nickeline (NiAs) in P63/mmc, -2.4% biaxial strain in the (0001) plane by DFT (LDA) => lowest optical phonon frequency at Γ (imaginary shown as negative) 150.1 cm^-1
hexagonal Ge2Sb2Te5 in P-3m1, +0.5% uniaxial strain along [1-100] by DFT (LDA) => theoretical min. direct gap 0.249 eV; vs measured: unstrained Ge2Sb2Te5 (hexagonal, P-3m1): optical gap = 0.5 eV
monoclinic SnGeSe$_{4}$ in P2/m, +1% uniaxial strain along [001] by DFT (LDA) (remark: doubtful) => D(E) averaged from about 0.2 eV below to about 0.2 eV above E$_{F}$ 0.171 states/eV per atom
tetragonal lanthanum titanium silicide (LaTiSi) in I4$_{1}$md by MACE-MPA-0 (machine-learned potential) => E$_{form}$ -0.32 eV atom⁻¹
In$_{2}$SeS, 2D sheet, +2% biaxial strain in its plane by LAK (remark: doubtful) => ionization energy 6.48 eV
tetragonal barium zirconium tin oxide (Ba$_{2}$ZrSnO$_{6}$) in P4/mmm, -1.2% biaxial strain in the (001) plane by HSE06@PBE => theoretical E$_{gap}$ 4.17 eV; vs measured: unstrained BaZr0.5Sn0.5O3 (alloy, Pm-3m): band gap = 4.2 eV (UV-vis diffuse reflectance at room temperature)
tetragonal potassium lanthanum hafnium sulfide (KLaHf$_{2}$S$_{6}$) in P4/mmm by DFT-PBEsol => theoretical E$_{gap}$ 0.32 eV
tetragonal thallium aluminum hydride (TlAlH$_{4}$) in I4/mcm by DFT-PBEsol => lowest optical phonon frequency at Γ (imaginary shown as negative) -653.9 cm^-1
VCo2Pd in R-3m by DFT-PBE => maximum spin magnetic moment on a single atom 0.890 μB
GeSn2N4 in Pm, at 6 GPa by DFT-PBEsol => unit cell dimension a 8.307 Å, unit-cell parameter b 3.261 Å, c lattice constant 8.234 Å, mass density 6.192 g/cm3, avg. NN distance r$_{NN}$ 1.922 Å, shortest center-to-vertex distance in the Sn coordination polyhedron 1.980 Å
Y2Pd2BiSb in R3m by DFT-PBEsol => V/N 23.6 A^3/atom
tetragonal Pb$_{2}$SeTe in P4mm, +0.5% uniaxial strain along [001] by DFT (LDA) => lowest optical phonon frequency at Γ (imaginary shown as negative) -27.04 cm^-1
cubic CdSe (cadmium(II) selenide) in F$\bar{4}$3m, on the lattice of CdS by HSE06@PBE => theoretical min. direct gap 1.644 eV; vs measured: unstrained CdSe (zincblende, F-43m): band gap = 1.7 eV (300 K)
Li3Pb in Fm-3m, on the lattice of Li3Ga by PBE+D3 => D(E) averaged from about 0.2 eV below to about 0.2 eV above E$_{F}$ 0.252 states/eV per atom, mean Fermi velocity ⟨v$_{F}$⟩ 10.07 10⁵ m/s, shear modulus (VRH average) 27.71 GPa, Young's modulus (Voigt–Reuss–Hill average) 70.47 GPa, elastic stiffness c11 68.16 GPa, elastic stiffness c12 43.04 GPa
hexagonal hafnium zirconium nitride (HfZrN$_{2}$) in P$\bar{6}$m2, -1.6% biaxial strain in the (0001) plane by PET-OMat-S (machine-learned potential) => E(ε) − E(0) 10.49 meV atom⁻¹, average in-plane normal stress (+ tensile, − compressive) -8.928 GPa
orthorhombic CoCu$_{3}$Al$_{3}$ intermetallic in Imm2 by MACE-MPA-0 (machine-learned potential) => E$_{form}$ -0.20 eV atom⁻¹
trigonal Ni$_{4}$Cu$_{3}$In$_{7}$ intermetallic in P3m1, at 5 GPa by DFT-PBEsol (remark: doubtful) => D(E) averaged from about 0.4 eV below to about 0.4 eV above E$_{F}$ 0.758 states/eV per atom
tetragonal CaPbZrTiO$_{6}$ in P4mm by DFT (r2SCAN) (remark: doubtful: it includes the strain energy of another functional's geometry) => E$_{form}$ -3.07 eV atom⁻¹
LaRu3Si2 in P6/mmm, -1.2% biaxial strain in the (0001) plane by DFT (LDA) => D(E) averaged from about 0.2 eV below to about 0.2 eV above E$_{F}$ 0.906 states/eV per atom
orthorhombic hafnium nickel silicide (HfNiSi$_{2}$) in Pmn2$_{1}$, +0.5% biaxial strain in the (001) plane by WC => theoretical E$_{gap}$ 0.00 eV
tungsten molybdenum oxide (WMoO$_{6}$), 2D sheet, -0.75% biaxial strain in its plane by DFT-PBE => theoretical E$_{gap}$ 1.29 eV
orthorhombic NaGe$_{3}$P$_{3}$ in Pmc2$_{1}$, -2% biaxial strain in the (001) plane by PBE+D3 (remark: doubtful) => hole conductivity effective mass (directional harmonic mean) 0.799 m_e
ScTa2Fe in P4/mmm by SevenNet-l3i5 (machine-learned potential) (remark: without LO-TO splitting) => maximum zone-center phonon frequency (no LO-TO splitting) 165 cm^-1
orthorhombic silver magnesium gallium selenide (AgMg$_{2}$GaSe$_{4}$) in Pmn2$_{1}$, +3.6% biaxial strain in the (010) plane by optB86b-vdW => electron effective mass 0.14 m_e